First-principles data

With DFT-PBEsol, we obtain for YAlO₃ (yttrium monoaluminate) [I4/mcm] (remark: doubtful) a directional harmonic mean hole mass ⟨1/m_h*⟩⁻¹ of 0.969 m₀.
With DFT-r2SCAN, we obtain for ordered Ta₀.₇₅Nb₀.₂₅C [C2/m] a lattice parameter a of 10.48 Å, a cell parameter along the b axis of 3.161 Å, a unit-cell edge length c of 5.480 Å, a volumetric mass density of 12.70 g/cc, a ⟨d_NN⟩ of 2.231 Å and an angle β between the conventional lattice vectors a and c of 100.1 °.
With MACE-MPA-0 (machine-learned potential), we obtain for Sr₂RuNbO₆ [C2/m] a bulk modulus B_0 of 153 GPa.
With DFT-PBEsol, we obtain for MnWO₄ (manganese(II) tungstate) [P2/c] (+3% isotropic strain within the (100) plane) (remark: doubtful) a calculated energy gap of 0.59 eV.
Calculations on wurtzite cuprous bromide with DFT-PBEsol yield a cell volume per atom of 21.7 Å3/atom. Experimentally, it has a volume of 23.77 Å³/atom (diffraction).
Calculations on TaMo [Cmmm] (at the lattice parameters of WMo) with DFT (LDA) yield a density of states within about 0.2 eV of the Fermi energy of 0.628 states/eV per atom and a Fermi-surface average of v_F of 7.380 10⁵ m/s.
With PET-MAD-S 1.6 (machine-learned potential), we obtain for PdSb2 [Pa-3] a softest optical mode frequency at q = 0 (negative if unstable) of 54.99 cm^-1.
With DFT-PBE, we obtain for Sb2S2Te [I4/mmm] (at 3 GPa) a volume strain ε_V of -5.381 %.
Calculations on Na₉Ga₄ [Cmcm] (+2% isotropic strain within the (001) plane) with MACE-MPA-0 (machine-learned potential) yield a strain-induced change in total energy of 2.572 meV atom⁻¹ and an average of the two in-plane principal stresses (tension taken as positive) of 0.729 GPa.
With PBE+U, we obtain for Y₂SbVO₇ [Imma] an enthalpy of formation of -3.09 eV atom⁻¹.
Calculations on antiperovskite Sc₃BIn with BLYP (remark: without LO-TO splitting) yield a top zone-centre optical mode of 420 cm^-1.
Calculations on Fe3Co2 [I4/mmm] with DFT-PBEsol yield a density of states within about 0.2 eV of the Fermi energy of 0.702 states/eV per atom, a spin polarisation near the Fermi level of -59.54 % and a largest local magnetic moment (spin contribution) of 2.683 μ_B.
With LAK, we obtain for a 2D sheet of HfSSe a conduction band minimum below the vacuum level of 4.85 eV.
Calculations on MnPtNi [P3m1] with PET-OMat-S (machine-learned potential) (remark: not the ground state) yield a Hill-averaged shear modulus G_H of 54.46 GPa, a Young's modulus (Voigt–Reuss–Hill average) of 144.0 GPa, an elastic modulus C11 of 224.4 GPa, an elastic modulus C12 of 77.45 GPa, an elastic modulus C13 of 87.03 GPa and an elastic modulus C33 of 267.9 GPa.
Calculations on a sheet of C (-1% uniaxial strain in its plane, at right angles to a shortest lattice vector) with GFN1-xTB (tight binding) (remark: without LO-TO splitting) yield a top zone-centre optical mode of 1531 cm^-1.
With DFT-PBEsol, we obtain for NaSn₂ [I4/mmm] (remark: without LO-TO splitting) a top zone-centre optical mode of 178 cm^-1.
Calculations on ordered BiSbS₁.₅Te₁.₅ [R3m] (+2% isotropic strain within the (001) plane) with PBE+D3(BJ) yield a (001) out-of-plane strain of -2.269 %.
With DFT-PBE, we obtain for rutile hafnium dioxide a relative energy vs. the P21/c polymorph of 27.52 meV atom⁻¹.
With PET-MAD-S 1.6 (machine-learned potential), we obtain for Si2GeSn [Pmm2] (+2% biaxial strain in the (001) plane) a cell volume per atom of 24.6 Å3/atom.
With DFT (LDA), we obtain for AgCu₅Sn₂ [Pm] (+0.5% isotropic strain within the (001) plane) a cell volume per atom of 14.2 Å3/atom.
Calculations on CoAg₃ [P6̄m2] (-2% isotropic strain within the (0001) plane) with DFT-PBE yield a lattice parameter a of 2.768 Å, a unit-cell edge length c of 9.551 Å, a volumetric mass density of 10.02 g/cc, a ⟨d_NN⟩ of 2.760 Å, a minimum first-shell distance around Ag of 2.758 Å and a longest Ag bond length in the first coordination shell of 2.991 Å.
Calculations on TaZr₂TiSi₈ [Amm2] with LAK yield a density of states within about 0.4 eV of the Fermi energy of 0.341 states/eV per atom.
With PW91, we obtain for Zn₃PAs [Pmm2] (at the lattice parameters of Zn₃PSb) a density of states within about 0.2 eV of the Fermi energy of 0.155 states/eV per atom.
Calculations on Ag [Fm-3m] with optB88-vdW yield an elastic modulus C44 of 40.24 GPa, a Poisson's ratio ν_H in the Hill approximation of 0.368, a longitudinal acoustic velocity (polycrystalline average) of 3.553 km s⁻¹, a v_t (polycrystal) of 1.622 km s⁻¹ and a Debye temperature from elastic constants of 207.7 K. Experimentally, Ag (Fm-3m) has a C44 of 46.1 GPa (A1, single crystal, 298 K, adiabatic), a Poisson's ratio of 0.366 (300 K), a longitudinal speed of sound of 3.6 km/s (approximate), a transverse speed of sound of 1.61 km/s (isotropic) and a Debye temperature of 215 K (representative value).
Calculations on ordered ScGa₀.₅Al₀.₅O₃ [P6̄m2] with DFT-PBEsol yield a cell volume per atom of 10.6 Å3/atom.
Calculations on HfTa2MoC4 [R3m] (+1.5% uniaxial strain along [1-100]) with DFT-r2SCAN yield a lattice parameter a of 3.200 Å, a unit-cell edge length c of 30.90 Å, a volumetric mass density of 12.56 g/cc, a ⟨d_NN⟩ of 2.228 Å, a minimum first-shell distance around Hf of 2.269 Å and a longest Hf bond length in the first coordination shell of 2.305 Å.
With GFN1-xTB (tight binding), we obtain for SnSiGe2 [R3m] a cell volume per atom of 25.3 Å3/atom.
With DFT-PBE, we obtain for ZrSi3O8 [C2] (remark: doubtful: it includes the strain energy of another functional's geometry) an enthalpy of formation of -2.81 eV atom⁻¹.
Calculations on bcc cobalt metal with DFT-PBEsol yield a cell volume per atom of 10.6 Å3/atom. Measurements on Co (Fm-3m) find a volume of 11.17 Å³/atom (diffraction).
Calculations on GeSc₂Se₂Te₂ [Imm2] with B3LYP yield a calculated direct gap E_g,dir of 1.522 eV.
With DFT (LDA), we obtain for Sr₂PbTiO₆ [I4/m] a CBM effective mass of 0.39 m₀.
Calculations on TiWRu₂ [P4/mmm] (+3% isotropic strain within the (001) plane) with DFT-PBEsol yield a lattice parameter a of 3.046 Å, a unit-cell edge length c of 6.347 Å, a volumetric mass density of 12.24 g/cc, a ⟨d_NN⟩ of 2.648 Å, a minimum first-shell distance around W of 2.733 Å and a longest W bond length in the first coordination shell of 3.173 Å.